First-principles data

PBE run on orthorhombic SrF₂ (space group Pnma, orthorhombic) (remark: without LO-TO splitting) finished: top zone-centre optical mode = 355 cm-1; vs experiment: SrF2 (fluorite, Fm-3m): highest zone-centre phonon 383 cm⁻¹ (300 K)
GFN1-xTB (tight binding) run on wurtzite SiGe (space group P63mc), +1.2% uniaxial strain along [11-20] (remark: without LO-TO splitting) finished: top zone-centre optical mode = 331 cm-1; vs experiment: Si0.5Ge0.5 (diamond-type random alloy, Fd-3m): highest zone-centre phonon 490 cm⁻¹ (film, 300 K, Raman scattering)
PBE run on orthorhombic GaAlAsSb (space group Pmm2, orthorhombic), under biaxial strain of -1% in the (001) plane (remark: without LO-TO splitting) finished: top zone-centre optical mode = 339 cm-1
LDA run on orthorhombic Sc₃InN₄ (space group Cmmm, orthorhombic) (remark: without LO-TO splitting) finished: top zone-centre optical mode = 635 cm-1
PET-OMAD-S (machine-learned potential) run on Ca2AuAg (space group Fm-3m) (remark: without LO-TO splitting) finished: top zone-centre optical mode = 207 cm-1
LDA run on cubic La₂CoMnO₆ (space group Fm3̄m, cubic) (remark: without LO-TO splitting) finished: top zone-centre optical mode = 699 cm-1; vs experiment: La2CoMnO6 (P21/c): highest zone-centre phonon 642 cm⁻¹ (polycrystal, 295 K, Raman)
SevenNet-l3i5 (machine-learned potential) run on tetragonal Pb₂HfTiO₆ (space group P4mm, tetragonal) (remark: without LO-TO splitting) finished: top zone-centre optical mode = 763 cm-1
WC run on rutile MgF2 (space group P42/mnm), -3% uniaxial strain along [100] (remark: without LO-TO splitting) finished: top zone-centre optical mode = 502 cm-1; vs experiment: unstrained MgF2 (P42/mnm): highest zone-centre phonon 515 cm⁻¹ (polarized Raman scattering at room temperature)
PBE+D3(BJ) run on Zr2S3Se (space group P3m1) (remark: without LO-TO splitting) finished: top zone-centre optical mode = 337 cm-1
r2SCAN run on half-Heusler ScNiBi (space group F4̄3m, cubic) (remark: without LO-TO splitting) finished: top zone-centre optical mode = 221 cm-1
PBEsol+D3(BJ) run on rock-salt NaBr (space group Fm-3m), +1% uniaxial strain along [001] (remark: without LO-TO splitting) finished: top zone-centre optical mode = 160 cm-1; vs experiment: NaBr (Fm-3m): highest zone-centre phonon 135 cm⁻¹ (film, far-infrared transmission)
PET-MAD-S 1.6 (machine-learned potential) run on TaAsCl, nanosheet, +0.8% uniaxial strain along the shortest lattice vector (remark: without LO-TO splitting) finished: top zone-centre optical mode = 298 cm-1
PBE run on tetragonal SnP (space group I4mm, tetragonal), under biaxial strain of -2% in the (001) plane (remark: without LO-TO splitting) finished: top zone-centre optical mode = 243 cm-1
PBEsol run on hexagonal HfZr (space group P6̄m2, hexagonal), under biaxial strain of -1.5% in the (0001) plane (remark: without LO-TO splitting) finished: top zone-centre optical mode = 139 cm-1
PET-MAD-S 1.6 (machine-learned potential) run on tetragonal WRu (space group P4/mmm, tetragonal) (remark: without LO-TO splitting) finished: top zone-centre optical mode = 181 cm-1
PET-OMat-S (machine-learned potential) run on HfZrGa6 (space group I4mm) (remark: without LO-TO splitting) finished: top zone-centre optical mode = 229 cm-1
LDA run on rhombohedral InAlPSb (space group R3m, rhombohedral), under biaxial strain of +1% in the (0001) plane (remark: without LO-TO splitting) finished: top zone-centre optical mode = 415 cm-1
PBEsol run on Sc2Ti2O7 (space group C2/m), +1.5% uniaxial strain along [100], other dimensions held (remark: without LO-TO splitting) finished: top zone-centre optical mode = 849 cm-1
PBE+D3(BJ) run on trigonal In₄Te₂SeS (space group P3m1, trigonal) (remark: without LO-TO splitting) finished: top zone-centre optical mode = 226 cm-1
PBEsol run on Ir3Pb (space group Pm-3m) (remark: without LO-TO splitting) finished: top zone-centre optical mode = 173 cm-1
optB86b-vdW run on cubic BaHg (space group Pm3̄m, cubic) (remark: without LO-TO splitting) finished: top zone-centre optical mode = 76 cm-1
PBE run on orthorhombic GeSi₅ (space group Imm2, orthorhombic) (remark: without LO-TO splitting) finished: top zone-centre optical mode = 498 cm-1
GFN1-xTB (tight binding) run on trigonal Sn₂GeSi (space group P3m1, trigonal), under 1.5 GPa (remark: without LO-TO splitting) finished: top zone-centre optical mode = 365 cm-1
PBEsol run on tetragonal Co₂HfSi₂ (space group I4/mmm, tetragonal), +2.4% axial strain along [001] at fixed cross-section (remark: without LO-TO splitting) finished: top zone-centre optical mode = 502 cm-1